Q: What does GGA-PBEsol give for delafossite YCuO<sub>2</sub> (space group R-3m, no. 166) (+1% strain along [0001], no Poisson relaxation)?
A: The lowest zone-center optical phonon frequency (negative if imaginary) is 124.0 cm-1, the average ε<sub>∞</sub> is 5.004, the directionally averaged long-wavelength refractive index is 2.237 and the birefringence (n<sub>e</sub> − n<sub>o</sub>) is -0.126.

Task: estimate the SevenNet-0+D3(BJ) (machine-learned potential) result for WSeS (space group P-6m2) (-1.5% uniaxial strain along [11-20]).
Answer: strain energy per atom 1.462 meV atom⁻¹ and longitudinal stress in uniaxial tension (+) or compression (−) -1.662 GPa

Task: estimate the GGA-PBEsol result for In2ScAlN4 (space group Pm).
Answer: calculated density 5.369 g/cm^3, average nearest-neighbour interatomic distance 2.001 Å, unit-cell edge length a 5.858 Å, unit-cell edge length b 3.385 Å, unit cell dimension c 5.932 Å and angle between the a and c axes of the conventional cell 109.9 deg

Task: estimate the LDA result for Zr2Ni2Ge3Si (space group Pm).
Answer: formation energy -0.6 eV atom⁻¹

Q: What does PET-OMat-S (machine-learned potential) give for ordered Na<sub>0.25</sub>Li<sub>1.75</sub>O (space group P-43m, no. 215) (strained +4.5% in shear between [110] and [001])?
A: The strain energy per atom is 1.049 meV atom⁻¹ and the τ is 0.702 GPa.

Q: What does LDA give for GeSe (space group F-43m, no. 216)?
A: The electronic DOS in a window of about ±0.2 eV centered on the Fermi energy is 0.287 states/eV per atom, the average electron speed at the Fermi level is 4.637 10⁵ m/s and the relative total energy (Pnma phase taken as zero) is 341.9 meV atom⁻¹.

Q: What does r²SCAN give for SnGeTe2 (space group C2/m) (+1.5% biaxial strain in the (100) plane)?
A: The unit-cell edge length a is 22.42 Å, the unit-cell edge length b is 4.435 Å, the unit cell dimension c is 7.770 Å, the calculated density is 6.133 g/cm^3, the average nearest-neighbour interatomic distance is 2.990 Å and the distance from tin to the closest atom in its first coordination shell is 3.019 Å.

Q: What does GGA-PBE give for alpha-quartz SiO2 (space group P3221) (+2.4% biaxial strain in the (0001) plane, other dimensions held)?
A: The average nearest-neighbour interatomic distance is 1.627 Å, the distance from silicon to the closest atom in its first coordination shell is 1.627 Å and the longest Si–neighbour distance in the first coordination sphere is 1.628 Å.

Task: estimate the GGA-PBEsol result for W (space group Im-3m, no. 229) (-1.5% biaxial strain parallel to (110), zero out-of-plane strain).
Answer: average nearest-neighbour interatomic distance 2.692 Å, distance from tungsten to the closest atom in its first coordination shell 2.692 Å and longest W–neighbour distance in the first coordination sphere 2.719 Å

Q: What does PET-OMat-S (machine-learned potential) give for cubic perovskite CsPbBr<sub>3</sub> (-2% (111) biaxial strain)?
A: The volume per atom is 43 Å3/atom.
In the lab, unstrained CsPbBr3 (Pm-3m) shows a volume of 40.45 Å³/atom (diffraction).

Q: What does GGA-PBE give for BaCaSb<sub>4</sub>O<sub>12</sub> (space group P-31m, no. 162) (remark: doubtful)?
A: The orientationally averaged effective hole mass (harmonic average) is 4.318 m_0.

Task: estimate the GGA-PBEsol result for TmCo3Ag2 (space group #191).
Answer: electronic DOS in a window of about ±0.2 eV centered on the Fermi energy 2.462 states/eV per atom, spin polarisation in the vicinity of the Fermi level -24.45 % and highest spin moment of any atom 1.565 μB

Q: What does RPBE give for cubic BaTiO<sub>3</sub> (space group Pm-3m, no. 221)?
A: The electron effective mass m* is 0.57 m_0.
In experiments on BaTiO3 (phase not stated), the electron mass is 10 m_e (smallest effective mass, slightly oxygen-deficient).

Task: estimate the GGA-PBEsol result for In<sub>3</sub>N<sub>2</sub>As (space group Imm2, no. 44) (+1% (001) biaxial strain).
Answer: electronic DOS in a window of about ±0.2 eV centered on the Fermi energy 0.087 states/eV per atom, strain energy per atom 1.071 meV atom⁻¹ and mean in-plane stress (negative in compression) 0.995 GPa

Q: What does GGA-PBEsol give for MnPtCoPd (space group P4mm, no. 99) (remark: not the ground state)?
A: The Drude ħω_p (c-axis component) is 4.997 eV, the directionally averaged resistivity–mean free path product is 8.815 10⁻¹⁶ Ω m², the ab-plane ρ × λ is 7.407 10⁻¹⁶ Ω m² and the out-of-plane (c-axis) ρλ product is 14.22 10⁻¹⁶ Ω m².

Q: What does PET-OMAD-S (machine-learned potential) give for TiTa<sub>5</sub>C<sub>6</sub> (space group P-3m1, no. 164)?
A: The bulk modulus B is 293 GPa.

Task: estimate the GGA-PBEsol result for Ga<sub>2</sub>AlBP<sub>4</sub> (space group Pm, no. 6) (-1.5% (001) biaxial strain).
Answer: volume per atom 17 Å3/atom

Task: estimate the GGA-PBE result for Ga4AsSb3 (space group Amm2).
Answer: volume per atom 28 Å3/atom

Q: What does HSE06@PBE give for Ga<sub>6</sub>P<sub>4</sub>SbAs (space group Pm, no. 6) (-1.2% (001) biaxial strain)?
A: The computed E<sub>gap</sub> is 1.2 eV.

Task: estimate the SevenNet-0 (machine-learned potential) result for In<sub>2</sub>GaAlO<sub>6</sub> (space group R3, no. 146).
Answer: lowest zone-center optical phonon frequency (negative if imaginary) 126.6 cm-1

Task: estimate the GGA-PBEsol result for ordered Sn<sub>0.75</sub>Si<sub>0.25</sub>O<sub>2</sub> (space group Immm, no. 71) (Immm-ordered).
Answer: volume per atom 11 Å3/atom

Task: estimate the GGA-PBEsol result for HfSi<sub>3</sub>CGe<sub>3</sub> (space group Pmm2, no. 25) (-3% (100) biaxial strain).
Answer: longest Hf–neighbour distance in the first coordination sphere 2.166 Å and perpendicular strain ε<sub>⊥</sub> along the (100) normal 2.495 %

Task: estimate the MACE-MPA-0 (machine-learned potential) result for BAl<sub>5</sub>N<sub>6</sub> (space group P3m1, no. 156).
Answer: formation energy -1.2 eV atom⁻¹

Task: estimate the GGA-PBE result for Sc3AlO6 (space group Cm).
Answer: formation energy -3.3 eV atom⁻¹

Task: estimate the LDA result for AlW (space group Cmmm, no. 65).
Answer: electronic DOS in a window of about ±0.2 eV centered on the Fermi energy 0.456 states/eV per atom and average electron speed at the Fermi level 7.488 10⁵ m/s

Task: estimate the r²SCAN result for ordered Zr<sub>0.5</sub>Ti<sub>0.5</sub>O<sub>2</sub> (space group Pmma, no. 51) (-4.5% biaxial strain parallel to (001), zero out-of-plane strain) (remark: without LO-TO splitting).
Answer: highest Γ-point phonon frequency 818 cm-1
In experiments on unstrained Zr0.5Ti0.5O2 (zirconium titanate, Zr/Ti disordered, Pbcn), the highest zone-centre phonon is 790 cm⁻¹ (powder, Raman spectroscopy).

Task: estimate the AM05 result for ordered Sn<sub>0.125</sub>Ge<sub>0.125</sub>Si<sub>0.75</sub> (space group R3m, no. 160) (+3.6% (0001) biaxial strain) (remark: without LO-TO splitting).
Answer: highest Γ-point phonon frequency 468 cm-1

Q: What does LDA give for W2MoO9 (space group Cmmm) (+1.6% biaxial strain in the (100) plane) (remark: doubtful: the gap is so narrow that the bands may be crossed or inverted)?
A: The computed E<sub>gap</sub> is 0.0 eV.

Task: estimate the GGA-PBE result for TaNb5P6 (space group Imm2) (-1.2% biaxial strain in the (010) plane).
Answer: volume per atom 16 Å3/atom

Q: What does GGA-PBE give for Ba<sub>2</sub>YNbO<sub>6</sub> (space group Fm-3m, no. 225) (-0.5% (111) biaxial strain) (remark: without LO-TO splitting)?
A: The highest Γ-point phonon frequency is 781 cm-1.
Experimentally, unstrained Ba2YNbO6 (Fm-3m) has a highest zone-centre phonon of 806 cm⁻¹ (powder, Raman).

Q: What does r²SCAN give for YTiFe<sub>4</sub> (space group F-43m, no. 216) (remark: doubtful: it includes the strain energy of another functional's geometry)?
A: The formation energy is -0.1 eV atom⁻¹.

Task: estimate the GGA-PBE result for AsAl<sub>2</sub>BN<sub>4</sub> (space group Pm, no. 6).
Answer: calculated density 4.141 g/cm^3, average nearest-neighbour interatomic distance 1.767 Å, unit-cell edge length a 5.192 Å, unit-cell edge length b 2.891 Å, unit cell dimension c 5.228 Å and angle between the a and c axes of the conventional cell 90.50 deg